Simulation summary

CsBr<sub>2</sub>F [P4/mmm] / HSE06 / theoretical VBM–CBM gap: 3.1 eV
bismuth sulfide iodide [Pmmn] / HSE06 / theoretical VBM–CBM gap: 2.0 eV; vs expt.: BiSI (Pnma): band gap = 1.59 eV
cadmium metasilicate [R-3] / HSE06 / theoretical VBM–CBM gap: 4.2 eV; vs expt.: CdSiO3 (P21/c): band gap = 5.1 eV (powder, 10 K, synchrotron UV-VUV luminescence excitation edge)
cesium hexafluorogermanate [Fm-3m] / HSE06 / theoretical VBM–CBM gap: 8.6 eV
CuPt-ordered InGaP2 [R3m] / r2SCAN / theoretical VBM–CBM gap: 1.1 eV; vs expt.: band gap = 1.85 eV (CuPt-ordered, 298 K, ordered alloy, smallest gap observed)
Os4AlSi3 [Im-3m] / r2SCAN / theoretical VBM–CBM gap: 0.0 eV
Ti2MoC3 [P63/mmc] / r2SCAN / theoretical VBM–CBM gap: 0.0 eV
RbGeSiH [Pmn2<sub>1</sub>] / G0W0 with spin-orbit coupling / theoretical VBM–CBM gap: 1.9 eV
CdHg<sub>2</sub>Br<sub>2</sub>F<sub>4</sub> [P-3m1] / r²SCAN+D4 / theoretical VBM–CBM gap: 0.8 eV
In2Se2S [R3m] / optB86b-vdW / theoretical VBM–CBM gap: 0.2 eV
YRbCsF<sub>5</sub> [C222<sub>1</sub>] / TASK / theoretical VBM–CBM gap: 10.1 eV
KAuF6 [R-3] / DD-r²SCANH with spin-orbit coupling / theoretical VBM–CBM gap: 7.0 eV
GaBiO<sub>3</sub> [Cm] / DD-r²SCANH with spin-orbit coupling / theoretical VBM–CBM gap: 3.6 eV
Na2TiMoO6 [P-1] / HSE06 / theoretical VBM–CBM gap: 4.4 eV
TlHCl<sub>2</sub> [I4/mcm] / DD-RSH-CAM with spin-orbit coupling / theoretical VBM–CBM gap: 4.2 eV
Ba3In2UO9 [P-3m1] / HSE06 / theoretical VBM–CBM gap: 3.2 eV